Crystal, Space group, Case, Functional, Remark, Result, measured
(11-20)-oriented Al2CS surface, "R-3m, rhombohedral", film thickness 4.8 Å, PET-OMAD-S (machine-learned potential), -, surface energy σ 1.72 J/m2, -
(11-20)-oriented TlYS2 surface, "R-3m, rhombohedral", film thickness 7.9 Å, HSE06@PBE, -, conduction band minimum below the vacuum level 2.69 eV, -
(110)-oriented Heusler Co2ZnGe surface, -, film thickness 6.0 Å, GGA-PBE, -, density of states within about 0.2 eV of the Fermi energy 0.930 states/eV per atom, -
(100)-oriented MoPtNi surface, "Imm2, orthorhombic", film thickness 6.7 Å, GGA-PBEsol, -, surface energy σ 2.92 J/m2, -
TaTiCN, "P4/mmm, tetragonal", "Hf_Ti defect, 1-in-8 replacement", WC, -, density of states within about 0.4 eV of the Fermi energy 0.352 states/eV per atom, -
Ti, Fm-3m, "(110) surface, 14.3 Å film", GGA-PBEsol, -, surface energy σ 2.06 J/m2, Ti (phase not stated): mean surface energy 1.69 J/m² (at the melting point)
(010)-oriented RuWO5 surface, "Amm2, orthorhombic", film thickness 7.8 Å, GGA-PBEsol, -, average nearest-neighbor distance 1.858 Å; slab thickness d between the centres of the outermost atoms 6.639 Å; shortest interatomic distance 1.787 Å, -
Ruddlesden-Popper Ba2ZrO4, I4/mmm, "(001) surface, 13.4 Å film", vdW-DF-cx, -, conduction band minimum below the vacuum level 0.38 eV, -
InSe, Pnnm, "(010) surface, 22.2 Å film", GGA-PBE, -, computed bandgap energy 0.00 eV, bulk InSe (phase not stated): band gap 1.32 eV (0 K)
Cd2ZnTe3, "Pm, monoclinic", -, r²SCAN, -, formation energy -0.55 eV/atom, -
WSeTe, "P3m1, trigonal", "Bi_Te defect (site 4 of 4), with 25% bismuth", PBE+D3(BJ), -, length of lattice vector a 3.353 Å; lattice constant c 27.02 Å; average distance from the impurity site to the 3 nearest atoms 2.953 Å; relative change in mean atomic volume 0.280 %, -
HfTiC2, R-3m, "Ta substituting for Ti, 1 in 7", LDA, -, density of states within about 0.4 eV of the Fermi energy 0.169 states/eV per atom, -
In2Ga4Se3S3, Cm, -, r2SCAN+D3(BJ), -, formation energy -0.71 eV/atom, -
wurtzite CdTe, P63mc, "(10-10) surface, 4.0 Å film", HSE06@PBE, -, computed bandgap energy 2.36 eV, "CdTe (wurtzite, P63mc): band gap 1.53 eV (nanostructure, micro-photoluminescence)"
Sn3PbO4, -, "V_Sn^× defect (site 2 of 2) in a sheet, periodic cell with 32 atoms", PBE+D3(BJ), doubtful, conduction band minimum below the vacuum level 4.25 eV, -
MoTaS4, "P-6m2, hexagonal", "Cu_i^× defect, periodic cell with 24 atoms", rev-vdW-DF2, -, density of states within about 0.4 eV of the Fermi energy 0.258 states/eV per atom, -